When Mg2Ta2O7 (space group Fd-3m) is calculated with DFT-r2SCAN, the minimum optical phonon frequency ω_min at the Γ point (imaginary modes negative) is -128.1 cm⁻¹, the direction-averaged optical dielectric constant is 4.535, the isotropically averaged refractive index n(λ → ∞) is 2.130 and the refractive index difference ne − no is 0.000. We ran DFT (LDA) on trigonal CsScCdCl6 (space group P312) and found that its compression modulus is 20 GPa. When cubic K2YO6I (space group Fm-3m) is calculated with TASK, the electron effective mass m* is 0.54 mₑ. We ran DFT-r2SCAN on Y4SbAs3 (space group Pm-3m) and found that its compression modulus is 76 GPa. We ran vdW-DF3-opt1 on cubic Sr4Te3S (space group Pm-3m) and found that its aggregate compressional wave velocity VP is 3.954 km s⁻¹, its shear sound speed (polycrystalline) is 2.310 km s⁻¹ and its elastic Debye temperature θD is 235.9 K. We ran SevenNet-0 (machine-learned potential) on Ga2NP (space group R3m) (-3% biaxial strain in the (0001) plane) (remark: without LO-TO splitting) and found that its maximum zone-center phonon frequency (no LO-TO splitting) is 488 cm⁻¹. We ran r2SCAN+D3(BJ) on HgMg4STe4 (space group R3m) and found that its electron effective mass m* is 0.15 mₑ. We ran DFT-PBEsol on tetragonal KNaMgTe2 (space group I-4m2) and found that its formation enthalpy is -0.9 eV per atom. When Ba2AlNbO6 (space group Fm-3m) is calculated with DFT-r2SCAN (remark: without LO-TO splitting), the maximum zone-center phonon frequency (no LO-TO splitting) is 761 cm⁻¹. When trigonal Zr2Nb2CN (space group P3m1) is calculated with DFT-r2SCAN, the minimum optical phonon frequency ω_min at the Γ point (imaginary modes negative) is 50.61 cm⁻¹. We ran DFT-PBEsol on rhombohedral LaCo2Al (space group R-3m) (remark: doubtful: it relaxed to a cell whose proportions differ from the given one's by over 8%) and found that its elastic stiffness constant C12 is 76.61 GPa, its elastic stiffness constant C13 is 49.41 GPa, its elastic stiffness constant C33 is 127.2 GPa, its elastic stiffness constant C44 is 26.52 GPa, its maximum local spin moment is 0.554 μ_B and its isotropic Poisson ratio (VRH) is 0.312. We ran v2-sregTM on tetragonal MnSiAl (space group P42/mmc) and found that its magnetic moment is 0.4 Bohr magnetons per atom. When rhombohedral ZnIn4N4S (space group R3m) (biaxial ε∥ = -2%, (0001) plane) is calculated with DFT-PBEsol, the energy relative to the unstrained structure is 10.20 meV per atom and the mean biaxial stress (tension positive) is -5.146 GPa. We ran SCAN+rVV10 on YCo2Ag (space group P4/mmm) (remark: doubtful: it relaxed to a cell whose proportions differ from the given one's by over 8%) and found that its computed bandgap energy is 0.0 eV. We ran rVV10 on monoclinic SnGe3S4 (space group Pm) (biaxial ε∥ = -2.4%, (001) plane) and found that its volume is 22 Å³/atom. When monoclinic Mo2WRu3Ni6 (space group C2/m) (biaxial ε∥ = -1.2%, (001) plane) is calculated with DFT-HSE06, the computed bandgap energy is 0.0 eV. We ran DFT-HSE06 on tetragonal TaAgZnIn (space group P4mm) and found that its formation enthalpy is 0.0 eV per atom. We ran r2SCAN+D4 on Ag3PS4 (space group I-42m) (remark: doubtful: it includes the strain energy of another functional's geometry) and found that its formation enthalpy is -0.3 eV per atom. When WPt3 (space group Pm-3m) is calculated with HSE03, the density of states within about 0.2 eV of the Fermi energy is 1.372 states/eV per atom and the ⟨vF⟩ is 3.067 10⁵ m/s. When tetragonal TaNbWMo (space group I4/mmm) (biaxial ε∥ = -1.5%, (001) plane) is calculated with MACE-MPA-0 (machine-learned potential), the volume is 17 Å³/atom. When orthorhombic ScNi4Ga (space group Cmmm) is calculated with DFT-HSE06, the density of states within about 0.2 eV of the Fermi energy is 0.358 states/eV per atom, the Hill shear modulus is 69.55 GPa, the Young's modulus E in the Hill approximation is 182.2 GPa, the isotropic Poisson ratio (VRH) is 0.309, the aggregate compressional wave velocity VP is 5.839 km s⁻¹ and the shear sound speed (polycrystalline) is 3.067 km s⁻¹. When monoclinic YClI2 (space group C2/m) is calculated with r2SCAN+D3(BJ), the volume is 41 Å³/atom. We ran DFT (LDA) on hcp metallic rhodium (under an applied pressure of 8 GPa) and found that its density of states within about 0.2 eV of the Fermi energy is 1.499 states/eV per atom, its directionally averaged bare plasma frequency is 8.889 eV, its in-plane Drude plasma frequency is 8.323 eV, its unscreened plasma frequency along c is 9.924 eV, its directionally averaged resistivity–mean free path product is 3.545 10⁻¹⁶ Ω m² and its in-plane ρ0 × λ (⊥ c) is 4.369 10⁻¹⁶ Ω m². Experiment gives Rh (Fm-3m) a product of resistivity and mean free path of 4.5 10⁻¹⁶ Ω m² (film, by Fuchs' model, Fuchs-Sondheimer fit of resistivity against thickness). Experiment gives Rh (Fm-3m) at ambient pressure a plasma energy of 5.19 eV (from infrared Drude fit, optical) and a plasma energy of 4.16 eV (from infrared Drude fit, optical). When tetragonal NiAg3 (space group P4/mmm) is calculated with WC, the formation enthalpy is 0.1 eV per atom. We ran optB86b-vdW on tetragonal Pd2AuZn3 (space group P4/mmm) (biaxial ε∥ = +1%, (001) plane) and found that its density of states within about 0.2 eV of the Fermi energy is 0.315 states/eV per atom, its energy relative to the unstrained structure is 0.442 meV per atom and its mean biaxial stress (tension positive) is 0.668 GPa. When tetragonal Ag5Cu3 (space group P4/mmm) (-0.75% strain applied along the [110] axis) is calculated with DFT-r2SCAN, the volume is 15 Å³/atom. We ran r2SCANh on tetragonal GeSi4C4Sn (space group I-4) and found that its volume is 13 Å³/atom. We ran MACE-MPA-0 (machine-learned potential) on tetragonal ScTiAuGa (space group P4mm) and found that its volume is 18 Å³/atom. We ran DFT (LDA) on Sn6SSeTe4 (space group P3m1) (on the lattice of Ge6SSeTe4) (remark: doubtful) and found that its density of states within about 0.4 eV of the Fermi energy is 0.199 states/eV per atom. We ran DFT-r2SCAN on orthorhombic Ti2VSi3 (space group Amm2) (biaxial ε∥ = +1.6%, (100) plane) and found that its d_max from Ti to its first coordination shell is 2.965 Å and its strain along the (100) plane normal is -1.622 %. We ran MACE-MPA-0 (machine-learned potential) on monoclinic In2GaAl2P3Sb2 (space group Cm) and found that its volume is 26 Å³/atom. When tetragonal WGeSi (space group I4mm) is calculated with DFT-HSE06, the computed bandgap energy is 0.0 eV.